{"formula": "MoWS4", "case": "two-dimensional (2D) nanosheet, biaxial in-plane strain ε = +0.75%", "xc": "GGA-PBE", "m_h* (harmonic average over directions) [m0]": 2.072, "ΔE vs. the undeformed cell [meV/atom]": 1.742, "avg. in-plane σ_2D (tension > 0) [N/m]": 1.240}
{"formula": "In2CuCo", "sg": "P-6m2, No. 187", "case": "under an applied pressure of 12 GPa", "xc": "GGA-PBEsol", "dilatation ΔV/V [%]": -9.062}
{"formula": "t-ZrO2", "case": "under +3% shear between [001] and [100]", "xc": "GGA-PBE", "remark": "doubtful", "m_h* (harmonic average over directions) [m0]": 1.579}
{"formula": "cubic VC", "measured": "volume = 9.14 Å³/atom (diffraction)", "xc": "GGA-PBE", "atomic volume [Å³ per atom]": 9.0}
{"formula": "V2Nb2CN3", "sg": "Imm2, No. 44", "xc": "r²SCAN", "DOS within ~0.2 eV of E_F [states/eV per atom]": 0.496}
{"formula": "Zn2GeHfO6", "sg": "R3, No. 146", "xc": "MACE-MPA-0+D3(BJ) (machine-learned potential)", "VRH shear modulus G [GPa]": 45.56, "Young's modulus E in the Hill approximation [GPa]": 124.3, "single-crystal elastic constant C11 [GPa]": 284.9, "single-crystal elastic constant C12 [GPa]": 143.2, "single-crystal elastic constant C13 [GPa]": 86.95, "single-crystal elastic constant C33 [GPa]": 204.4}
{"formula": "cubic ScB12", "xc": "GGA-PBEsol", "DOS within ~0.4 eV of E_F [states/eV per atom]": 0.080}
{"formula": "Cr2Cu2PAs", "sg": "P4mm, No. 99", "xc": "PET-OMat-S (machine-learned potential)", "VRH shear modulus G [GPa]": 56.03, "Young's modulus E in the Hill approximation [GPa]": 143.9, "single-crystal elastic constant C11 [GPa]": 189.6, "single-crystal elastic constant C12 [GPa]": 79.30, "single-crystal elastic constant C13 [GPa]": 65.82, "single-crystal elastic constant C33 [GPa]": 197.5}
{"formula": "Cu2InAlO4", "sg": "R-3m", "xc": "MACE-MPA-0 (machine-learned potential)", "minimum optical phonon frequency ω_min at the Γ point (imaginary modes negative) [cm⁻¹]": 50.20}
{"formula": "Ga3Al2P4As", "sg": "Cm", "case": "+3% uniaxial strain along [001]", "xc": "LDA", "calculated bandgap energy [eV]": 1.26}
{"formula": "MoTaV2P4", "sg": "P-6m2, No. 187", "case": "(0001) plane strained biaxially by -1%", "xc": "PET-MAD-S 1.6 (machine-learned potential)", "ΔE vs. the undeformed cell [meV/atom]": 2.734, "average in-plane stress (tensile positive) [GPa]": -3.218}
{"formula": "Hg3Pb2SeTe4", "sg": "Imm2, No. 44", "case": "under +2.4% shear between [001] and [100]", "xc": "GGA-PBE", "calculated bandgap energy [eV]": 0.44}
{"formula": "PdMnGe", "sg": "P-62m, No. 189", "case": "magnetic ordering: ferromagnetic", "xc": "GGA-PBE", "ΔH_f [eV per atom]": -0.28}
{"formula": "GeSi3", "sg": "P3m1, No. 156", "xc": "HSE", "calculated min. direct gap [eV]": 1.275}
{"formula": "Co4CuCdO8", "sg": "F-43m, No. 216", "xc": "GGA-PBE", "ΔH_f [eV per atom]": -1.00}
{"formula": "RuB4", "sg": "Pnnm, No. 58", "case": "+1.2% uniaxial deformation along [100]", "xc": "GGA-PBE", "calculated bandgap energy [eV]": 0.00}